Simulation summary

According to DFT-PBEsol, Ti3C2 (#166) (at 5 GPa) has a N(E) within ~0.2 eV of EF of 0.446 states/eV per atom.
According to SCC-DFTB (tight binding), Ag5Si (#38) (+3% axial strain along [100] at fixed cross-section) has a N(E) within ~0.2 eV of EF of 0.397 states/eV per atom, a strain energy per atom of 8.372 meV/atom and a uniaxial stress (tension positive) of 4.580 GPa.
At the SOGGA level, Ti5C3P2 (R-3m) shows a N(E) within ~0.2 eV of EF of 0.526 states/eV per atom.
At the DFT-PBEsol level, Ir3AlB (R-3m) (on the lattice of Ir3InB) shows a N(E) within ~0.2 eV of EF of 0.633 states/eV per atom.
According to DFT (LDA), PtLi (#59) (lattice fixed to that of PtPd) has a N(E) within ~0.2 eV of EF of 0.614 states/eV per atom and an average Fermi velocity of 4.031 10⁵ m/s.
At the LAK level, Mo3P2 (P4/mbm) shows a N(E) within ~0.2 eV of EF of 0.711 states/eV per atom.
At the DFT (r2SCAN) level, SnTaSTe3 (#156) shows a N(E) within ~0.2 eV of EF of 0.740 states/eV per atom.
At the AM05 level, Ag4Al (#166) (lattice fixed to that of Ag4Sn) shows a N(E) within ~0.2 eV of EF of 0.297 states/eV per atom.
At the N12 level, ReAu3Cu (C2/c) (-3% biaxial strain in the (100) plane, other dimensions held) shows a N(E) within ~0.2 eV of EF of 0.968 states/eV per atom and a largest local magnetic moment (spin contribution) of 0.000 μB.
According to DFT (r2SCAN), LaAgS (#129) has a N(E) within ~0.2 eV of EF of 0.153 states/eV per atom.
At the DFT (r2SCAN) level, Ta3Cr5 (#65) (ε_[010] = +3%, uniaxial) shows a N(E) within ~0.2 eV of EF of 0.679 states/eV per atom, a strain energy per atom of 6.458 meV/atom and a uniaxial stress (tension positive) of 5.425 GPa.
According to HSEsol, Ba2SrInO (#123) has a N(E) within ~0.2 eV of EF of 0.525 states/eV per atom, a modulus of rigidity (Hill average) of 22.41 GPa, an isotropic Young's modulus in the Voigt–Reuss–Hill (VRH) scheme of 56.10 GPa, a C11 of 61.70 GPa, a C12 of 12.54 GPa and a C13 of 32.68 GPa.
At the r2SCAN+D3(BJ) level, VS2 (R3m) (at 0.5 GPa) shows a N(E) within ~0.2 eV of EF of 0.250 states/eV per atom, an average Fermi velocity of 1.506 10⁵ m/s, an electron spin polarization in an energy window around EF of -71.17 % and a largest local magnetic moment (spin contribution) of 1.000 μB.
At the DFT-PBEsol level, MnIn2SnO6 (#146) (+3% biaxial (10-10) strain at constant perpendicular cell length) shows a N(E) within ~0.2 eV of EF of 0.221 states/eV per atom, an electron spin polarization in an energy window around EF of 94.33 %, a largest local magnetic moment (spin contribution) of 4.396 μB, a strain energy per atom of 21.03 meV/atom and an average in-plane normal stress (+ tensile, − compressive) of 8.941 GPa.
According to DFT-PBEsol, Ti3Cu4 (#139) has a N(E) within ~0.2 eV of EF of 0.522 states/eV per atom, an electron spin polarization in an energy window around EF of 1.68 % and a largest local magnetic moment (spin contribution) of 0.248 μB. Experiment gives Ti3Cu4 (I4/mmm) an ordered moment of 0.17 μB (single crystal, for Ti, 5 K, single-crystal neutron diffraction).
According to WC, Sc2CoAs (Amm2) (-2.4% biaxial strain in the (010) plane) has a N(E) within ~0.2 eV of EF of 0.809 states/eV per atom and an average Fermi velocity of 2.288 10⁵ m/s.